{"compound": "NiAs-type CrSb (10-10) surface", "space_group": "#194", "system": "10.3 Å thick layer", "method": "PBE", "remark": "doubtful: it includes the strain energy of another functional's geometry", "surface energy σ [J m-2]": 0.87}
{"compound": "ferroelectric LiTaO3", "space_group": "R3c", "system": "(11-20) surface, 10.3 Å film", "method": "PBE0@PBE", "electron affinity (EA) [eV]": 2.41}
{"compound": "ZrHfO4 (0 0 1) surface", "space_group": "#14", "system": "10.8 Å thick layer", "method": "PBE0@PBE", "calculated direct band gap [eV]": 6.084}
{"compound": "Ga3In3PAs5", "space_group": "#25", "method": "HSE06", "calculated largest energy gap near the Fermi level [eV]": 0.865, "calculated energy gap between occupied and unoccupied states [eV]": 0.865}
{"compound": "BiSb3Se2Te4", "space_group": "#8", "method": "PBEsol", "frequency of the lowest Γ-point optical mode (negative values denote imaginary frequencies) [1/cm]": 37.16}
{"compound": "Li4NH (1 1 0) surface", "space_group": "#88", "system": "8.5 Å thick layer", "method": "RPBE", "surface energy σ [J m-2]": 0.83}
{"compound": "AlYSi (1 1 0) surface", "space_group": "#63", "system": "3.7 Å thick layer", "method": "WC", "E_vac − E_F [eV]": 2.83}
{"compound": "TiMg2GeO6", "space_group": "#146", "system": "Va_{Ti}[0] center, 40-atom supercell, elemental reference states", "method": "PBEsol", "defect formation energy [eV]": 15.12}
{"compound": "GeSiO4", "space_group": "P21", "system": "(100) surface, 4.4 Å film", "method": "PBE", "mean NN distance [Å]": 1.656, "slab thickness between the outermost nuclei [Å]": 2.352, "shortest interatomic distance [Å]": 1.609}
{"compound": "In7Pt3", "space_group": "#229", "system": "Pt_{In}[0] center (7-fold site), In-rich case, periodic cell with 40 atoms", "method": "MS2", "remark": "doubtful: it includes the strain energy of another functional's geometry", "defect formation energy [eV]": 2.66}
{"compound": "GaInS2Te (0 1 0) surface", "space_group": "#44", "system": "11.2 Å thick layer", "method": "PBEsol", "remark": "doubtful: the cell's symmetry or starting geometry may have kept it from a lower structure", "E_vac − E_F [eV]": 5.37}
{"compound": "ZnO (10-10) surface", "system": "8.5 Å thick layer", "method": "r2SCAN", "calculated electronic band gap [eV]": 1.38, "measured": "bulk ZnO (wurtzite, P63mc): band gap 3.35 eV (300 K, direct)"}
{"compound": "ZnCd5SSe5", "space_group": "#6", "system": "Zn_{Cd}[0] center (site 5 of 5), 24-atom supercell, elemental reference states", "method": "PBE+D3(BJ)", "remark": "doubtful: it includes the strain energy of another functional's geometry", "defect formation energy [eV]": -0.06}
{"compound": "Cd3ZnMg2O6", "space_group": "#8", "system": "Ag_{Cd} center (site 2 of 3), substituted fraction x = 1/6", "method": "r2SCAN", "cell spin magnetic moment [μ_B]": 1, "highest spin moment of any atom [μ_B]": 0.288}
{"compound": "ThOSe (1 0 0) surface", "space_group": "#129", "system": "10.0 Å thick layer", "method": "r2SCAN+rVV10", "calculated electronic band gap [eV]": 1.82, "measured": "bulk ThOSe (P4/nmm): band gap 1.65 eV (single crystal, single-crystal optical absorption)"}
{"compound": "rocksalt HfN", "method": "LDA", "enthalpy of formation [eV per atom]": -2.19, "measured": "formation enthalpy -88.2 kcal/mol (B1, 298 K)"}
{"compound": "wurtzite AlN", "space_group": "P63mc", "system": "(11-20) surface, 9.3 Å film", "method": "HSE06", "ionisation energy [eV]": 6.69, "measured": "AlN (P63mc): ionisation energy 9.5 eV (air-exposed epitaxial film, unchanged after sputter and anneal, synchrotron ARUPS)"}
{"compound": "Ti", "space_group": "P6/mmm", "system": "(11-20) surface, 9.0 Å film", "method": "PBE", "remark": "doubtful: it includes the strain energy of another functional's geometry", "surface energy σ [J m-2]": 2.03, "measured": "Ti (phase not stated): mean surface energy 1.7 J/m² (high temperature, printed temperature unit doubtful)"}
{"compound": "3R-TaS2", "space_group": "R3m", "method": "PBE+D3(BJ)", "volume [A^3/atom]": 18.7, "measured": "TaS2 (Fmm2): volume 35.06 Å³/atom (diffraction)"}
{"compound": "Au3PS3", "space_group": "#161", "method": "PBEsol", "bulk modulus B_0 [GPa]": 36}
{"compound": "Sn3CuAu2", "space_group": "#164", "method": "PBEsol", "enthalpy of formation [eV per atom]": -0.18}
{"compound": "Si3C2Ge", "space_group": "#119", "method": "PBE", "density of electronic states g(E) within roughly 0.2 eV on either side of the Fermi level [states/eV per atom]": 0.201}
{"compound": "MgZn2O3", "space_group": "P63mc", "system": "Ga substituting for Zn (site 2 of 2), 1 in 12", "method": "LDA", "remark": "doubtful: it includes the strain energy of another functional's geometry", "substitution energy E_sub [eV]": 0.11}
{"compound": "CaLiP", "space_group": "#157", "system": "Va_{P}[0] center (next to 3 Ca and 6 Li), 27 atoms/cell", "method": "PBEsol", "cell spin magnetic moment [μ_B]": 0.926, "highest spin moment of any atom [μ_B]": 0.034}